Calculated properties

GeSiO4 (space group I-4)
functional: r²SCAN
number of electrons in occupied 4s states per Ge atom: 0.5
Ge 4s-band center vs. VBM (occupied states): -7.59 eV
number of electrons in occupied 4p states per Ge atom: 1.0
Ge 4p-band center vs. VBM (occupied states): -4.05 eV
number of electrons in occupied 3p states per Si atom: 0.9
Si 3p-band center vs. VBM (occupied states): -3.63 eV

La2Sn2O7 pyrochlore
functional: r²SCAN
modulus of rigidity: 85.6 GPa
modulus of elasticity in tension: 221 GPa
negative ratio of transverse to axial strain: 0.29
calculated density: 6.75 g/cm^3
bulk modulus (K): 173 GPa
A_U: 0.02
expt.: bulk modulus 188.9 GPa (powder, ultrasonic resonance)

GaTi5S8 (space group C2/m)
functional: r²SCAN
atomic volume: 19 A^3/atom

Mn2RhPt (space group P4/mmm)
functional: r²SCAN
bare intraband plasma frequency ħω_p: 4.13 eV
lowest of the three principal unscreened plasma energies: 3.45 eV
lowest plasmon frequency: 21.80 eV
solar absorptance α_s (opaque): 40 %
luminous transmittance of a 10 nm thick film: 9 %
spectral extent of optical hyperbolicity: 0.00 eV

C5H9N9 (space group P21/m)
functional: r2SCAN+rVV10
avg. Bader vol. (C): 7.5 Å3
avg. Bader vol. (H): 5.5 Å3
avg. Bader vol. (N): 12.1 Å3

UNi4P2 (space group P42/mnm)
functional: r²SCAN
B_0: 187 GPa

C4H8AgNO4S2 (space group P21/c)
functional: r2SCAN+rVV10
stiffness matrix element C11: 25.3 GPa
stiffness matrix element C12: 17.4 GPa
stiffness matrix element C13: 13.1 GPa
stiffness matrix element C22: 50.1 GPa
stiffness matrix element C23: 16.4 GPa
stiffness matrix element C33: 22.5 GPa

CsAcMnTe3 (space group P21/m)
functional: r2SCAN+rVV10
electron effective mass along [101]: 0.74 m_e
electron effective mass along b: 1.9 m_e
electron effective mass along a direction 2° from [10−1]: 2.9 m_e

half-Heusler ZrNiBi
functional: r²SCAN
Fermi-level DOS including spin-orbit effects: 0.62 per eV per atom

Ba4Pt3Ga (space group Pmm2)
functional: r²SCAN
orbital-resolved DOS at E_F for Ba 5d (eV⁻¹ per Ba atom): 0.46
orbital-resolved DOS at E_F for Pt 5d (eV⁻¹ per Pt atom): 0.12
orbital-resolved DOS at E_F for Ga 4s (eV⁻¹ per Ga atom): 0.024
orbital-resolved DOS at E_F for Ga 4p (eV⁻¹ per Ga atom): 0.89

Y2NiPt4Ga3 (space group P-4m2)
functional: r²SCAN
absorptive part of the interband relative permittivity at 0.5 eV: 77
absorptive part of the interband relative permittivity at 0.75 eV: 50
absorptive part of the interband relative permittivity at 1 eV: 39
absorptive part of the interband relative permittivity at 1.25 eV: 31
absorptive part of the interband relative permittivity at 1.5 eV: 24
absorptive part of the interband relative permittivity at 2 eV: 17

Ag2SiAs2 (space group I-42d)
functional: HSE
theoretical VBM–CBM gap: 0.6 eV

Y4CS (space group P2/m)
functional: r²SCAN
stiffness matrix element C46: -12.9 GPa

Ba2LaCu2TaO8 (space group P4/mmm)
functional: r2SCAN shifted to the HSE06 gap
static index of refraction (electronic only): 2.23
high-frequency dielectric constant: 4.98
optical constant n at 589 nm: 2.37
birefringence Δn at long wavelengths: 0.272
birefringence Δn at 589 nm: 0.391
constringence: 9.3

Rh2Zn2B (space group P4/mbm)
functional: r²SCAN
mean net atomic charge of Rh from Bader analysis: -0.51 e
mean net atomic charge of Zn from Bader analysis: 0.46 e
mean net atomic charge of B from Bader analysis: 0.10 e

TlGa2Cl8 (space group C2/m)
functional: r2SCAN+rVV10 shifted to the HSE06 gap
real part of the refractive index for E ∥ b at 589 nm: 2.01
n(589 nm) at 30° from the a axis: 2.08
refractive index (589 nm, 41° from c): 2.62